Ga2AlAs2Sb in Cm by DFT (PBE) → unit-cell parameter a 13.83 angstrom, lattice constant b 4.174 angstrom, c-axis length 5.899 angstrom, crystallographic density D_x 4.718 g/cm^3, mean distance to the closest neighbouring atom 2.518 angstrom, conventional unit-cell parameter β 115.1 °
TiWHf2O8 in Pm, #6, -0.8% isotropic strain within the (001) plane by DFT (PBEsol) → DOS within ~0.4 eV of E_F 0.372 states/eV per atom, largest single-site spin moment (m_max) 0.000 μ_B, strain-induced change in total energy 1.117 meV atom⁻¹, mean biaxial stress (tension positive) -2.153 GPa
ordered NbAs0.5P0.5 in P1, #1 by PET-MAD-S 1.6 (machine-learned potential) → volume 17 Å³/atom
Sc4InN5 in R-3m by DFT-LDA (remark: doubtful: it includes the strain energy of another functional's geometry) → ΔE_f -1.9 eV atom⁻¹
rutile germanium dioxide in P42/mnm, #136, +1.5% isotropic strain within the (001) plane by DFT (PBE) → minimum optical phonon frequency ω_min at the Γ point (imaginary modes negative) 156.8 cm^-1
AlIn2P3 in I-4m2, #119 by DFT (PBEsol) → bulk elastic modulus 73 GPa
Mn4CaEuP4 in P2/m, #10, -1.6% isotropic strain within the (001) plane by DFT (PBE) → net magnetization 1.4 Bohr magnetons per atom
CdHgSTe in P3m1 by PBE0 → calculated direct band gap 0.506 eV
scheelite lanthanum niobate, pressurized to 3 GPa by r²SCAN+D3(BJ)-ATM → volume 14 Å³/atom [measured: LaNbO4 (C2/c) at ambient pressure: volume 13.95 Å³/atom (diffraction)]
ordered Cd0.5Zn0.5O in R3m, #160 by DFT (PBE) → C44 21.58 GPa, ν_H 0.402, polycrystalline longitudinal sound velocity 5.145 km/s, isotropic aggregate V_S 2.083 km/s, Debye temperature from elastic constants 289.3 K
HgRb2F4 in I4/mmm, #139, pressurized to 2 GPa by r2SCAN meta-GGA → unit-cell parameter a 4.510 angstrom, c-axis length 13.62 angstrom, crystallographic density D_x 5.363 g/cm^3, mean distance to the closest neighbouring atom 2.363 angstrom [measured: HgRb2F4 (I4/mmm) at ambient pressure: a = 4.556 Å (single crystal, single-crystal diffraction)]
BiAgPCl, 2D slab by HSEsol (remark: doubtful) → valence band maximum below the vacuum level 4.5 eV
InScGa2O6 in R3, #146, -3% biaxial strain in (0001), no Poisson relaxation by r2SCAN meta-GGA → strain-induced change in total energy 34.07 meV atom⁻¹, mean biaxial stress (tension positive) -17.84 GPa
NiAgAsCl in R3m, #160, +1.5% isotropic strain within the (0001) plane by PW91 → DOS within ~0.2 eV of E_F 0.690 states/eV per atom, average electron speed at the Fermi level 2.693 10⁵ m/s
cubic NaGeI3 by r2SCAN meta-GGA → electron effective mass 0.07 m0
Sn2CGe in P3m1, #156 by DFT-LDA → DOS within ~0.2 eV of E_F 0.197 states/eV per atom
ZrHfN2O in Cm, #8 by r2SCAN meta-GGA → shortest center-to-vertex distance in the Hf coordination polyhedron 2.051 angstrom, longest Hf–X distance (X = first-shell neighbor) 2.357 angstrom
TiFeBiPbO6 in Imm2, #44, -1% isotropic strain within the (100) plane by LAK → net magnetization 0.5 Bohr magnetons per atom
ZrNb3O8 in Cmmm, #65, +2.4% isotropic strain within the (010) plane by r2SCAN meta-GGA (remark: doubtful: the average over energy may be far from the value at the Fermi level itself, and can even change the other way) → DOS within ~0.4 eV of E_F 0.831 states/eV per atom
aluminum nitride by DFT (PBEsol) → calculated direct band gap 4.080 eV [measured: band gap 6.2 eV (2H, 300 K)]
Au3Ca in I4/mmm, #139 by DFT (PBE) → calculated band gap 0.0 eV
cotunnite-type zirconia in Pnma, #62 by TPSS → calculated band gap 3.0 eV [measured: ZrO2 (monoclinic, P21/c): band gap 5.83 eV (direct)]
VHfSe4, 2D slab by HSE06 hybrid DFT → largest single-site spin moment (m_max) 1.624 μ_B
NiPdPtFe in Pmmm, #47 by SevenNet-0 (machine-learned potential) → ΔE_f -0.1 eV atom⁻¹
TaFeCaPbO6 in F-43m, #216 by MACE-MPA-0 (machine-learned potential) (remark: without LO-TO splitting) → highest phonon wavenumber at q = 0 (without LO–TO splitting) 736 cm^-1
Ti3Ta2Ru4Cu in P4mm by DFT (PBE) → volume 15 Å³/atom
Ge2SiP3, 2D slab by PBE+D3(BJ) → conduction band minimum below the vacuum level 4.0 eV
ScInN2 in R-3m, -2% biaxial strain in the (0001) plane by DFT (PBE) (remark: doubtful) → strain-induced change in total energy 13.62 meV atom⁻¹
ordered CaCd0.5Zn0.5Se2 in P4/mmm, #123 by DFT (PBE) → ΔE_f -1.2 eV atom⁻¹
Sn2SSeTe2 in C2/m by DFT (PBE) → DOS within ~0.4 eV of E_F 0.316 states/eV per atom
ordered PdTe0.5Se1.5 in P21, #4, -0.75% isotropic strain within the (010) plane by MS2 → DOS within ~0.4 eV of E_F 0.559 states/eV per atom
VLiAsO5 in Pnma, #62 by DFT (PBE) → longest Li–X distance (X = first-shell neighbor) 2.261 angstrom